Calculated properties

At the DFT-PBEsol level, BeSn$_{2}$ZnTe$_{4}$ [C2/m, #12] (under biaxial strain of -2% in the (001) plane) shows a density of states within about 0.2 eV of the Fermi level of 0.286 states/eV per atom, an energy relative to the unstrained cell of 5.132 meV/atom and a mean in-plane stress, positive in tension of -1.662 GPa.
According to DFT-PBEsol, InAl$_{5}$P$_{2}$As$_{4}$ [P3m1, #156] (under biaxial strain of -1.5% in the (0001) plane) has an electron effective mass of 0.33 electron masses.
At the rigid-ion Morse (force field) level, ordered Mg$_{0.25}$Zn$_{0.75}$O [Pmc2$_{1}$, #26] (sheared by +4.5% between the [010] and [001] axes) shows an energy relative to the unstrained cell of 3.118 meV/atom and a shear stress of 1.891 GPa.
At the DFT-HSE06 level, ScBiS [P4/nmm, #129] (remark: doubtful: the k-mesh, or the interpolation on it, may be too coarse) shows a density of states within about 0.2 eV of the Fermi level of 0.054 states/eV per atom.
At the r2SCAN+rVV10 level, C$_{5}$H$_{12}$Cl$_{2}$N$_{2}$Pd [P2$_{1}$2$_{1}$2$_{1}$, #19] shows a lattice constant a of 7.123 Å, a lattice constant b of 10.20 Å, a lattice constant c of 11.65 Å, a density of 2.176 g/cm³, a mean distance to the nearest neighbour of 1.234 Å and a longest distance from Cl to its first shell of neighbours of 2.814 Å. As measured, it has a = 7.213, b = 10.595, c = 11.664 Å (150 K, diffraction, on the paper's own axes).
According to DFT-HSE06, TaPt$_{2}$Al$_{5}$ [I4/mmm, #139] has a volume of 15.3 Å³ per atom.
According to DFT (LDA), Fe$_{3}$RhNi$_{8}$ [C2/m, #12] has a density of states within about 0.4 eV of the Fermi level of 1.023 states/eV per atom, a spin polarisation near the Fermi level of -41.60 % and a largest spin moment on one atom of 2.762 μB.
According to r2SCAN+SOC, VSi [P213] has a formation energy of -0.45 eV per atom.
According to DFT-PBEsol, SrMnP [P4/nmm, #129] (at a pressure of 3 GPa) has a volume of 20.1 Å³ per atom.
According to r2SCAN+D3(BJ), CdI2-type silicon disulfide has a volume of 18.0 Å³ per atom. When SiS2 (I-42d) is measured, the volume is 21.34 Å³/atom (diffraction).
According to TASK, ordered Ga$_{0.5}$Al$_{0.5}$Sb [Pmm2, #25] (remark: doubtful) has an electron effective mass of 0.11 electron masses.
At the PET-OMat-S (machine-learned potential) level, FePd$_{2}$Ni [P2/m, #10] (at a pressure of 8 GPa) shows a volume of 12.7 Å³ per atom.
According to DFT-PBEsol, W6PtAl [Pm-3] has a volume of 15.4 Å³ per atom.
According to DFT-PBEsol, Co$_{2}$Ni$_{3}$Pt$_{3}$Al$_{4}$ [Pm, #6] has a density of states within about 0.4 eV of the Fermi level of 0.796 states/eV per atom, a spin polarisation near the Fermi level of -22.83 % and a largest spin moment on one atom of 0.974 μB.
According to HSE06+D3, krypton (Kr) [P6$_{3}$/mmc, #194] (under uniaxial strain of -1% in the [1$\bar{1}$00] direction) has an electron effective mass of 0.52 electron masses. Experimentally, unstrained Kr (solid, Fm-3m) has an electron mass of 0.5 m_e (from Wannier series of methyl iodide impurity, impurity absorption spectra).
According to DFT-PBEsol, TaAu$_{2}$Pd [Pmmn, #59] has a density of states within about 0.2 eV of the Fermi level of 0.529 states/eV per atom.
At the DFT-PBEsol level, Zr$_{5}$Sn$_{2}$C$_{3}$ [R$\bar{3}$m, #166] (same cell size and shape as Zr$_{5}$Zn$_{2}$C$_{3}$) shows a density of states within about 0.2 eV of the Fermi level of 0.272 states/eV per atom.
According to r2SCAN+D3(BJ), demicheleite-(Br) (bismuth sulfobromide) (under biaxial strain of +1.2% in the (010) plane) has a theoretical band gap of 2.36 eV. When unstrained BiSBr (Pnma) is measured, the band gap is 1.95 eV (experimental value quoted from Springer Materials).
According to HISS, C2Cl4N3P [Cmcm] (-1.5% biaxial strain in the (010) plane) has a theoretical smallest direct gap of 5.480 eV.
At the DFT-HSE06 level, Cd$_{3}$Pb$_{4}$S$_{3}$Se$_{4}$ [R3m, #160] shows a theoretical smallest direct gap of 1.171 eV.
At the SG4 level, PbSnZn$_{2}$Se$_{4}$ [R3m, #160] (remark: doubtful: it includes the strain energy of another functional's geometry) shows a formation energy of -0.41 eV per atom.
According to DFT-PBEsol, Hf$_{2}$Fe$_{6}$B [Fm$\bar{3}$m, #225] has a magnetic moment of 0.54 μB per atom.
At the PET-OMAD-S (machine-learned potential) level, CaY3In8 [R3m] shows a volume of 24.6 Å³ per atom.
According to LDA (VWN), Hf4BO3 [Pm-3m] has a density of states within about 0.2 eV of the Fermi level of 0.436 states/eV per atom.